Calculated properties

Compound, Symmetry, System, Theory, Result, experiment
LaNb₂C₃, Immm, -, DFT-r2SCAN, surface energy of the lowest termination of the easiest face 0.86 J/m², -
(0001)-oriented In₃Te₂ surface, P-3m1, -, r2SCAN+rVV10, surface energy 0.14 J/m², -
(1 3 1)-oriented Cs₂AgH₂I₂F₃ surface, C2, -, r2SCAN+rVV10, surface energy 0.23 J/m², -
TiW₂N₄, Pnnm, -, DFT-r2SCAN, formation energy -1.03 eV per atom, -
Ti₄GeO₁₀, I4₁/a, -, DFT-r2SCAN, bulk modulus 195 GPa, -
CuMgAsO₄, Cmcm, -, DFT-HSE06, computed band gap 2.06 eV, -
InSbSe, P3m1, -, optB86b-vdW, volume 31.1 Å³ per atom, -
Mg7Zn3O10, Pmmm, -, DFT-r2SCAN, bulk modulus 174 GPa, -
Sc4SbO4(AsO4)3, P-4m2, (210) surface, DFT-r2SCAN, surface energy 0.90 J/m², -
Mg2CdF6, P42/mnm, -, DFT-PBEsol, computed band gap 4.68 eV, -
Cd3Ga2S6, Fdd2, P on S's site, "r2SCAN, against HSE06's band edges", "defect's donor level, below the conduction-band bottom 1.57 eV; defect's acceptor level, above the valence-band top 1.59 eV; defect's deepest level, from the nearer band edge 0.99 eV; peak energy of the acceptor's emission 1.02 eV; defect's classical barrier to capture 0.46 eV", -
NaLiZnSiTe₄, I-4, -, DFT-HSE06, computed band gap 2.44 eV, -
BiCoS, P2₁3, -, r2SCAN+rVV10, density 9.54 g/cm³; energy above competing phases 114 meV/atom; cohesive energy 3.73 eV/atom, -
Fe₂Mo₃O₁₂, Ia-3d, -, r2SCAN+U, bulk modulus 51 GPa, -
Mg₃Se₂I₂, R-3m, -, DFT-r2SCAN, volume 26.7 Å³ per atom, -
Ir₂Si, Pnma, -, DFT-HSE06, computed band gap 0.00 eV, -
Sc18Co8Ga4GeSi, P4/mmm, "neutral Sc vacancy, Sc-rich", DFT-r2SCAN, formation energy 0.36 eV, -
GeI₂, Fddd, -, DFT-HSE06, computed least direct gap 2.59 eV, GeI2 (P-3m1): band gap 2.59 eV (optical measurement)
(1 0 0)-oriented CrV₂O₅ surface, Cmcm, -, DFT-r2SCAN, surface energy 1.04 J/m², -
fcc Ir, Fm-3m, (111) surface, the study of adsorption in the RPA (on RPBE's orbitals and structures), "energy of CO on one atom less that at its best other site, in the RPA -0.55 eV", -
MgZr₂Cu₂, P4/mbm, -, DFT-PBEsol, formation energy -0.13 eV per atom, -
CuHgTeBr, Pmma, -, HSE06+D3, computed least direct gap 1.97 eV; computed band gap with spin-orbit coupling 1.99 eV; density 7.01 g/cm³; energy above competing phases 43 meV/atom, -
HfMnCo₄, F-43m, -, DFT-r2SCAN, net magnetic moment 1.58 μB per atom, -
CsPt₄Ge₃, P4/mmm, -, r2SCAN+rVV10, bulk modulus 69 GPa, -